transition-state theory on HSE06-D3(BJ)//r2SCAN+rVV10 run on amorphous Si3N4 with 4.3 F and 4.3 NH per nm², reaction Hf(NMe2)4 → Hf(NMe2)3* + NMe2* (opening one of the surface's Si-N bonds; Hf(NMe2)4 = tetrakis(dimethylamido)hafnium), 1.16 nm² cell, gas at 10 Pa (remark: r2SCAN+rVV10 missed its lab check on sticking probabilities; crowded by its periodic images; its edge-sharing tetrahedra may be unusually reactive; one patch of a glass that a learned potential made; the product can fall back, so it assumes a further step that takes 1 s; the saddle may be that of another motion; the slab has a lower form) finished: log10 of the net rate per site in s⁻¹ at 150 °C, for this reaction in the absence of competing ones = -0.3, log10 of the net rate per site in s⁻¹ at 250 °C, for this reaction in the absence of competing ones = -3.5, log10 of the net rate per site in s⁻¹ at 350 °C, for this reaction in the absence of competing ones = -5.7, log10 of the net rate per site in s⁻¹ at 450 °C, for this reaction in the absence of competing ones = -7.2
HSE06 + Boltzmann transport with a constant mean free path run on inverse perovskite Sc3InC, at the r2SCAN equilibrium geometry (remark: the same calculation in r2SCAN missed its lab check; its Fermi surface is small, so slight doping could change this greatly) finished: apparent Hall density at T = 295 K based on the magnitude of the average RH = 0.0381 ×10²² cm⁻³, μ_Hall/ℓ (T = 295 K, MFP ℓ in nm) = 7.45 cm²/(V s)
rev-vdW-DF2//r2SCAN+rVV10 run on bare W(110) slab, isopropoxodimethylaluminium adsorbed on a full inhibitor layer of acetylacetone (enol) (bound by Hacac → C5H7O2* + ½ H2; 2.7 per nm²), A = 1.48 nm² per cell (remark: not checked against measurements) finished: molecular ΔE_ads (negative for binding) = -0.50 eV
TASK on r2SCAN geometries run on InGaZnO4 (R3m) with Ti on 11.1% of the Zn sites (1.4×10²¹ cm⁻³), crystal with Ga and Zn in separate layers, periodic array of neutral dopants, at the undoped r2SCAN lattice, no spin-orbit coupling (remark: not checked against measurements) finished: mean energy of the minority-spin Ti d level in the conduction band (above the valence band edge) = 5.59 eV, bottom of the minority-spin Ti d level in the conduction band (above the valence band edge) = 5.56 eV, top of the minority-spin Ti d level in the conduction band (above the valence band edge) = 5.74 eV, electron occupancy of the spin-down (minority) Ti d level in the conduction band = 0.0 %, share on Ti of the minority-spin Ti d level in the conduction band = 78 %
PBEsol (partly with r2SCAN force constants) + T-matrix and Boltzmann transport run on 4H-carborundum, nitrogen-on-carbon substitution, 4H structure at 300 K, h site of the C sublattice, defect charge +1, 1 × 10^20 defects per cm³, scattering by free carriers omitted, single-mode RTA (remark: the same calculation in r2SCAN missed its lab check on dopants that give free carriers; the defect's scattering is probably a little low) finished: phonon frequency at 50% cumulative lattice thermal conductivity = 4.7 THz, phonon mean free path at 50% cumulative thermal conductivity = 1000 nm
DFT-r2SCAN run on GaAl7N8 [Cm], molybdenum-on-aluminum substitution, ordered-alloy cell, site 4b, N coordination number 4, mean interatomic distance to these N atoms 1.89 Å (remark: the spin is unsure) finished: local magnetic moment on the Mo atom in charge state -2, within its PAW sphere = 3.23 μ_B
r2SCAN+rVV10 run on bare Cu(111) slab, reaction RuCpEt(CO)2 → Ru(C5H5)Et(CO)* + CO* (RuCpEt(CO)2 = dicarbonyl(cyclopentadienyl)(ethyl)ruthenium), A = 0.88 nm² per cell finished: dTS(Ru–C) of the bond cleaved in the reaction = 2.43 Å, TS imaginary frequency (lower bound) = 139 cm-1
RPBE//r2SCAN+rVV10 run on α-AlF3, (11-20) surface, reaction AlCl* + F* + HCl(g) → AlCl2* + HF(g) at a top Al atom (originally bonded to 5 F), surface area of 1.39 nm² per cell (remark: not checked against measurements; a state may be metastable) finished: ligand-uptake reaction energy = 0.99 eV
r2SCAN + T-matrix and Boltzmann transport run on zinc-blende GeSi, nickel interstitial, ordered cell, neutral defect density 1e20 cm⁻³ (remark: this method missed its lab check; the real, disordered material conducts heat much less well; rough, as an atom is too loosely held to be harmonic) finished: κ_lat at room temperature with boundary scattering (L = 20 nm) = 8.11 W m-1 K-1, κ_lat at room temperature with boundary scattering (L = 100 nm) = 17.1 W m-1 K-1, κ_lat at room temperature with boundary scattering (L = 1000 nm) = 31.3 W m-1 K-1
optB88-vdW//rev-vdW-DF2 run on Mo((CH3)3CN)2Cl2 adsorbed on Mo(110) precovered with 6.8 N per nm², 1.75 nm² cell (remark: the same calculation in rev-vdW-DF2 missed its lab check on clean surfaces; the surface itself rearranges; the layer rearranges into a higher form than its reference, and a lower one may exist; it may split as it lands) finished: ΔE_ads (negative for stable adsorption) = -3.40 eV
HSE06 on r2SCAN+rVV10 geometries run on perovskite BaTiO3 with 5 Ca for Ba in 8 formula units, one quasi-random cell, stress-free (remark: not checked against measurements; the perovskite cell's tilts and polarity may come from its cation order) finished: excess energy over a mechanical mixture of 0.375 perovskite BaTiO3 and 0.625 perovskite CaTiO3 = 134.5 meV per formula unit
DFT-r2SCAN run on T′-La2PdO4 finished: a = 4.065 Å, lattice parameter c = 12.583 Å [measured: a = 4.055, c = 12.62 Å (diffraction)]
ωB97M-V//r2SCAN+rVV10 run on C2H6 adsorbed on the clean Cu2O(111) surface, molecular adsorption, coverage 0.81 nm⁻² finished: binding energy to the surface (negative if bound) = -0.57 eV
r2SCAN-D4//ωB97X-D3(BJ) run on gas-phase electron-impact dissociative ionization CoHCl2 + e⁻ → Cl⁺ + CoHCl + 2e⁻ (remark: not checked against measurements) finished: thermodynamic energy threshold E_thr at 0 K = 16.31 eV
HSE06 ΔSCF on r2SCAN+rVV10 geometries run on amorphous SiO2 with 4.1 OH per nm², C atom (in C12H31MoN4; bonded to 3 H and N; one of 4 alike) of reacted Mo(NtBu)2(NMe2)2 (turned into C12H31MoN4 (with H from the slab, on O)), coverage 0.34 per nm² (remark: not checked against measurements; one small patch, and a learned potential made the glass; the surface is metastable, as it has a lower form; other products may be lower) finished: core-level C 1s binding-energy shift (relative to C bonded to 3 H and N in gaseous Mo(NtBu)2(NMe2)2) = -0.07 eV
HISS run on oxygen vacancy (V_O) close to the interface between amorphous Al2O3 and amorphous In3GaZn2O8, z = 2.2 Å into amorphous Al2O3, with z = 0 at interface 1 (remark: one site in one model; one charge is only metastable; a nearby site is lower; a lower state of another sort isn't counted; a lower structure may be missing; the same calculation in HSE06 missed its lab check) finished: E(+2/+1) − EV, with EV of amorphous In3GaZn2O8 = 3.90 eV, E(+2/0) − EV, with EV of amorphous In3GaZn2O8 = 3.54 eV